{"compound": "Zr3NbC2N2", "space_group": "#166", "system": "(11-20) surface plane, 6.4 Å film", "method": "HSE12", "calculated band gap [eV]": 0.00}
{"compound": "MgYPdAg", "space_group": "#216", "method": "MACE-MPA-0 (machine-learned potential)", "formation energy [eV/atom]": -0.55}
{"compound": "scandium aluminate perovskite", "space_group": "#62", "method": "DFT-PBEsol", "volume [Å³/atom]": 9.3, "experiment": "volume = 9.30 Å³/atom (293 K, diffraction)"}
{"compound": "Cs2LiCoC6N6", "space_group": "Fm-3m", "system": "neutral N vacancy, 32-atom cell", "method": "DFT (LDA)", "calculated widest gap near the Fermi level [eV]": 1.821, "calculated gap between filled and empty levels [eV]": 0.000}
{"compound": "TiNi3Si8", "space_group": "C2/m", "system": "Sb substituting for Si (site 2 of 4), 1 in 24", "method": "DFT-PBEsol", "density of states within about 0.4 eV of the Fermi level [states/eV per atom]": 0.422}
{"compound": "ordered In0.4Al0.6As0.8Sb0.2", "space_group": "#119", "system": "neutral Va_{As} (site 1 of 2), 30-atom cell, from the pure elements", "method": "r²SCAN+D3(BJ)-ATM", "remark": "doubtful: it includes the strain energy of another functional's geometry", "formation energy [eV]": 3.65}
{"compound": "YTaSe4", "space_group": "#15", "method": "DFT-r2SCAN", "formation energy [eV/atom]": -1.30}
{"compound": "Nb12Al13Co", "space_group": "#8", "system": "close pair", "method": "HSEsol", "density of states within about 0.4 eV of the Fermi level [states/eV per atom]": 0.431}
{"compound": "Na2TaBiO6", "space_group": "R3", "method": "DFT-r2SCAN", "lattice constant a [Å]": 5.573, "lattice constant c [Å]": 13.81}
{"compound": "NaSrBi", "space_group": "#189", "system": "(10-10) surface plane, 21.6 Å film", "method": "PET-OMAD-S (machine-learned potential)", "surface energy [J/m2]": 0.55}
{"compound": "ordered Mg0.25Cd0.25Zn0.5Se", "space_group": "#8", "system": "(010) surface plane, 8.2 Å film", "method": "DFT-HSE06", "calculated band gap [eV]": 2.87}
{"compound": "Au5Ag", "space_group": "#65", "system": "(100) surface plane, 12.4 Å film", "method": "DFT-PBEsol", "density of states within about 0.2 eV of the Fermi level [states/eV per atom]": 0.273}